Simulation summary

Task: estimate the BLYP result for Ta2Nb3VN6 (P3m1, trigonal) (0% unlike-species pairs, P3m1 ordering) (remark: doubtful: it includes the strain energy of another functional's geometry).
Answer: enthalpy of formation -1.2 eV/atom

Q: What does HSE06 give for CrO3 (chromium trioxide) (Ama2, orthorhombic) ((001) biaxial strain, ε∥ = -3.6%, ε⊥ = 0)?
A: The calculated Eg^dir is 3.280 eV.
In the lab, unstrained CrO3 (Ama2) shows an optical gap of 2.0 eV.

Q: What does r2SCAN+rVV10 give for ordered In0.5Ga0.5N (R-3m, rhombohedral)?
A: The V/N is 11 Å3/atom.

Task: estimate the PBE result for RhIrAl2 (P4/mmm, tetragonal) (lattice fixed to that of RhCoAl2).
Answer: density of states within about 0.2 eV of the Fermi energy 0.241 states/eV per atom and average vF 4.713 10⁵ m/s

Task: estimate the LDA result for Sn3N4 (tin nitride) (I-43d, cubic).
Answer: V/N 14 Å3/atom

Q: What does SevenNet-0 (machine-learned potential) give for Ga4As3Bi (Pmm2) (-1.5% biaxial strain in the (001) plane)?
A: The V/N is 25 Å3/atom.

Task: estimate the PBEsol result for ScF3 (P-3m1) (at 12 GPa).
Answer: lowest Γ-point phonon frequency excluding acoustic modes (imaginary reported as negative) 185.9 cm-1, average high-frequency dielectric constant 2.885, polarization-averaged long-wavelength refractive index 1.699 and optical birefringence (extraordinary minus ordinary) 0.035
As measured, ScF3 (Pm-3m) at ambient pressure has a refractive index of 1.4 (single crystal, refractometry at 589 nm).

Task: estimate the revPBE result for bcc silver.
Answer: V/N 18 Å3/atom
Experimentally, Ag (Fm-3m) has a volume of 17.06 Å³/atom (diffraction).

Task: estimate the PBE result for Ta5Cr3Al2C6 (P3m1, trigonal) ((0001) biaxial strain, ε∥ = +3%, ε⊥ = 0) (remark: doubtful).
Answer: magnetic moment 0.3 Bohr magnetons per atom

Q: What does PBE give for CoNi4Si10 (R-3m, rhombohedral) (under uniaxial strain of -1% in the [0001] direction)?
A: The V/N is 13 Å3/atom.

Task: estimate the LDA result for HfTaC2 (P4/mmm) (at 20 GPa).
Answer: calculated band-gap energy 0.0 eV

Q: What does PBE give for Hf3P2S3 (P-62m, hexagonal)?
A: The lattice parameter a is 7.106 Å, the unit-cell edge length c is 3.568 Å, the ρ_calc is 7.381 g/cc, the mean nearest-neighbour distance is 2.566 Å, the shortest Hf–neighbor distance in the first coordination shell is 2.486 Å and the longest Hf bond length in the first coordination shell is 2.808 Å.

Q: What does LDA give for ordered Ga0.5Al0.5N (R-3m, rhombohedral)?
A: The V/N is 9 Å3/atom.

Q: What does PBE give for NaCu7O4 (C2/m, monoclinic)?
A: The me* is 1.47 m₀.

Q: What does r²SCAN give for HgTe (mercury telluride) (P6422, hexagonal)?
A: The V/N is 32 Å3/atom.
Experimentally, HgTe (F-43m) has a volume of 33.70 Å³/atom (diffraction).

Task: estimate the PBEsol result for fcc iron (remark: not the ground state; doubtful).
Answer: V/N 10 Å3/atom
Experiment gives it a volume of 11.89 Å³/atom (diffraction).

Task: estimate the PBE result for LiBaBiTeO6 (F-43m).
Answer: V/N 13 Å3/atom

Task: estimate the LDA result for a two-dimensional crystal of WVS2Te2 (lattice fixed to that of WMoS2Te2).
Answer: density of states within about 0.2 eV of the Fermi energy 0.672 states/eV per atom and largest local magnetic moment (spin contribution) 0.004 Bohr magnetons

Task: estimate the PET-MAD-S 1.6 (machine-learned potential) result for BaHfGe2Cl (Cc, monoclinic) (under uniaxial strain of +1.2% in the [100] direction).
Answer: strain energy per atom 0.595 meV/atom and uniaxial stress σ (positive in tension) 0.648 GPa

Q: What does PBE give for Co2FeIn (P4/mmm, tetragonal)?
A: The enthalpy of formation is 0.0 eV/atom.

Q: What does GFN1-xTB (tight binding) give for ordered Ge0.75Si0.25 (P-4m2, tetragonal) (under uniaxial strain of +0.75% in the [100] direction) (remark: without LO-TO splitting)?
A: The highest optical phonon frequency at Γ is 319 cm-1.

Q: What does SevenNet-0 (machine-learned potential) give for fluorite-type CoSi2 (Fm-3m) (+2% uniaxial strain along [111], other dimensions held)?
A: The strain energy per atom is 2.716 meV/atom and the uniaxial stress σ (positive in tension) is 3.422 GPa.

Task: estimate the PET-OMat-S (machine-learned potential) result for PbSi4C5 (R3m, rhombohedral) (under uniaxial strain of -0.5% in the [0001] direction).
Answer: V/N 12 Å3/atom

Q: What does LDA give for In3Ga2Al2P7 (R3m, rhombohedral) (+2.4% equibiaxial strain in (10-10))?
A: The mh* (harmonic average over directions) is 0.204 m₀, the strain energy per atom is 11.73 meV/atom and the mean in-plane stress σ∥ (positive = tensile) is 3.533 GPa.